Computed values

- BaCdGaGe2 (space group I-4m2): r2SCAN volume 24.4 Å^3/atom
- MoO3 (space group P6_3): SG4 volume 12.2 Å^3/atom [expt.: MoO3 (Pnma): volume = 12.69 Å³/atom (diffraction)]
- Hf2GaSb3 (space group P-4m2), at 3 GPa: SevenNet-0 (machine-learned potential) volume 21.8 Å^3/atom
- CuIn4AlTe8 (space group P-42m): PET-OMAD-S (machine-learned potential) volume 32.8 Å^3/atom
- TiAuIn2 (space group P4/mmm): HISS volume 18.9 Å^3/atom
- Na2LiTaS4 (space group P-42m), +2% uniaxial strain along [100]: LDA volume 33.9 Å^3/atom
- MgCuInTe2S (space group Cm): MACE-MPA-0 (machine-learned potential) volume 28.9 Å^3/atom
- 3R-AgGaO2, -1% uniaxial strain along [0001]: LDA volume 11.7 Å^3/atom [expt.: unstrained AgGaO2 (Pna21): volume = 13.59 Å³/atom (293 K, diffraction)]
- CsBi2F7 (space group Cmmm), -0.75% uniaxial strain along [001]: PET-MAD-S 1.6 (machine-learned potential) volume 19.6 Å^3/atom
- Cs2Na2Mg4As3P (space group I4mm), at 4 GPa: PBEsol volume 24.3 Å^3/atom
- ScSeF (space group P63/mmc): r2SCAN volume 15.9 Å^3/atom
- FeNi3 (space group I4/mmm): PBEsol volume 10.6 Å^3/atom [expt.: FeNi3 (Pm-3m): volume = 11.14 Å³/atom (diffraction)]
- Ti2GaGe3 (space group Amm2): r2SCAN volume 15.9 Å^3/atom
- GaAl2P3 (space group I-4m2), -2% biaxial strain in the (001) plane: GFN1-xTB (tight binding) volume 21.3 Å^3/atom
- Hg3ZnS2Te2 (space group Pmm2), +1.2% biaxial strain in the (001) plane: r2SCAN volume 28.9 Å^3/atom
- HfMo2N (space group Cmmm): PBEsol volume 14.2 Å^3/atom
- Al2SbBi (space group I-42d): PBEsol volume 30.6 Å^3/atom
- infinite-layer LaNiO2: PBEsol (remark: doubtful) volume 12.6 Å^3/atom
- ordered Al2Se1.5S1.5 (space group Cm): r2SCAN+D3(BJ) volume 21.1 Å^3/atom
- Li2Hg2PSb (space group R3m), -0.5% uniaxial strain along [1-100]: HSE06 volume 21.8 Å^3/atom
- Ba2CrSbO6 (space group Fm-3m): HSE06 volume 13.0 Å^3/atom
- Rb4BeAs2 (space group R-3m): SevenNet-l3i5 (machine-learned potential) volume 40.7 Å^3/atom
- ordered Sr0.25Ca0.75Ge (space group Cm), -2% uniaxial strain along [100]: r2SCAN volume 25.4 Å^3/atom
- Ti4AuAg (space group Cmmm): LDA volume 16.0 Å^3/atom
- Ga2SiTe (space group I-42d), -1% uniaxial strain along [001]: PBEsol+D3 volume 25.2 Å^3/atom
- ZnNi4AlP (space group P4/mmm): SevenNet-0 (machine-learned potential) volume 12.1 Å^3/atom
- Sc2Rh6B (space group Fm-3m): r2SCAN+D3(BJ) volume 13.8 Å^3/atom
- GaSe (space group C2/m): optB86b-vdW volume 24.7 Å^3/atom [expt.: GaSe (P63/mmc): volume = 24.24 Å³/atom (diffraction)]
- kagome FeGe: r2SCAN-L volume 14.2 Å^3/atom [expt.: FeGe (P213): volume = 12.89 Å³/atom (diffraction)]
- Mo: MS-PBEl volume 15.6 Å^3/atom [expt.: volume = 15.57 Å³/atom (diffraction)]
- FePd3 (space group P4/mmm): rVV10 volume 15.1 Å^3/atom
- RuPt5 (space group Cmmm): MACE-MPA-0 (machine-learned potential) volume 15.3 Å^3/atom